{"formula": "cubic InBSeF₄", "sg": "F4̄3m, cubic", "xc": "DFT-PBEsol", "enthalpy of formation [eV atom⁻¹]": -1.92}
{"formula": "monoclinic Sr₂SeSO₂", "sg": "Cm, monoclinic", "xc": "vdW-DF-C09", "remark": "doubtful: it includes the strain energy of another functional's geometry", "total-energy difference E − E(ordered R3m) [meV/atom]": -13.01}
{"formula": "L10 NiFe", "case": "under uniaxial strain of +0.75% in the [001] direction", "xc": "DFT-PBE", "average lateral strain [%]": -0.242}
{"formula": "Ti4Al2CN", "sg": "P-3m1", "case": "-1.2% biaxial strain in the (10-10) plane", "xc": "PET-OMAD-S (machine-learned potential)", "cell volume per atom [Å³ per atom]": 13.0}
{"formula": "orthorhombic FePtNi", "sg": "Imm2, orthorhombic", "xc": "DFT-PBE", "magnetic moment per atom [μB per atom]": 1.25}
{"formula": "orthorhombic MgGe₃O₄", "sg": "Amm2, orthorhombic", "xc": "DFT-r2SCAN", "hole effective mass m_h* harmonically averaged over directions [m0]": 1.365}
{"formula": "tetragonal Ba₂CaWS₆", "sg": "I4/m, tetragonal", "case": "biaxial ε_∥ = +1%, (100) plane", "xc": "rSCAN", "remark": "doubtful", "m_e* [m0]": 0.44}
{"formula": "defect chalcopyrite HgIn₂Se₄", "xc": "DFT (LDA)", "remark": "doubtful: it includes the strain energy of another functional's geometry", "enthalpy of formation [eV atom⁻¹]": -0.41}
{"formula": "ZrSSe", "case": "two-dimensional (2D) nanosheet", "xc": "HSE06@PBE", "remark": "doubtful", "VBM depth below vacuum [eV]": 6.19}
{"formula": "monoclinic Sc₃InGaN₅", "sg": "Cm, monoclinic", "xc": "DFT-PBE", "remark": "doubtful: it includes the strain energy of another functional's geometry", "enthalpy of formation [eV atom⁻¹]": -1.09}
{"formula": "CsRbHfI6", "sg": "F-43m", "xc": "DFT-PBE", "cell volume per atom [Å³ per atom]": 47.0}
{"formula": "SrNiO2", "sg": "Cmcm", "case": "no spin", "xc": "DFT-PBEsol", "remark": "doubtful", "DOS within ~0.4 eV of E_F [states/eV per atom]": 0.460}
{"formula": "orthorhombic SrPbTi₂O₆", "sg": "Imm2, orthorhombic", "xc": "SevenNet-0 (machine-learned potential)", "frequency of the lowest Γ-point optical mode (negative values denote imaginary frequencies) [1/cm]": -41.45}
{"formula": "GdNb2Pd8Cu", "sg": "I4/mmm", "xc": "PBE+U", "cell volume per atom [Å³ per atom]": 16.3}
{"formula": "monoclinic La₂MnSnO₆", "sg": "C2/m, monoclinic", "xc": "PET-OMat-S (machine-learned potential)", "G_H [GPa]": 45.49, "E_VRH [GPa]": 121.8}
{"formula": "δ-MoN", "sg": "P6₃mc, hexagonal", "case": "+2% biaxial (0001) strain at constant perpendicular cell length", "xc": "DFT-PBE", "⟨d_NN⟩ [angstrom]": 2.162, "shortest bond length from Mo to its first coordination sphere [angstrom]": 2.149, "d_max from Mo to its first coordination shell [angstrom]": 2.256}
{"formula": "monoclinic ZnSnN₂", "sg": "P2₁/c, monoclinic", "xc": "DFT-PBEsol", "remark": "doubtful: the gap is so narrow that the bands may be crossed or inverted", "calculated band gap [eV]": 0.11}
{"formula": "trigonal In₂Ga₂Se₃Te", "sg": "P3m1, trigonal", "xc": "PBE+D3(BJ)", "frequency of the lowest Γ-point optical mode (negative values denote imaginary frequencies) [1/cm]": 19.27}
{"formula": "orthorhombic Sr₂BiTaO₆", "sg": "Pmm2, orthorhombic", "xc": "DFT-PBE", "crystallographic density D_x [g/cm3]": 6.286, "⟨d_NN⟩ [angstrom]": 2.105, "cell length a [angstrom]": 4.008, "lattice parameter b [angstrom]": 7.913, "c-axis length [angstrom]": 5.507, "mean distance between the strontium site and the 8 closest atoms [angstrom]": 2.809}
{"formula": "cubic HfMo₂", "sg": "Fd3̄m, cubic", "xc": "WC", "cell volume per atom [Å³ per atom]": 17.7, "measured": "volume = 17.97 Å³/atom (diffraction)"}
{"formula": "orthorhombic HfNb₂CN₂", "sg": "Imm2, orthorhombic", "case": "uniaxial strain ∥ [010]: +2.4%, transverse dimensions constant", "xc": "PET-MAD-S 1.6 (machine-learned potential)", "E_strained − E_unstrained [meV/atom]": 10.55, "uniaxial stress (tension positive) [GPa]": 11.93}
{"formula": "cubic TiNF", "sg": "F4̄3m, cubic", "case": "using the ZrNF cell parameters", "xc": "GW (G₀W₀@PBE)", "calculated band gap [eV]": 2.29}
{"formula": "trigonal Ga₂InAlSb₄", "sg": "P3m1, trigonal", "xc": "DFT-PBEsol", "frequency of the lowest Γ-point optical mode (negative values denote imaginary frequencies) [1/cm]": 28.87}
{"formula": "Cs2Ge2Cl3Br3", "sg": "Cm", "case": "+0.75% shear strain between [001] and [010]", "xc": "DFT (LDA)", "remark": "doubtful: the gap is so narrow that the bands may be inverted", "m_e* [m0]": 0.09}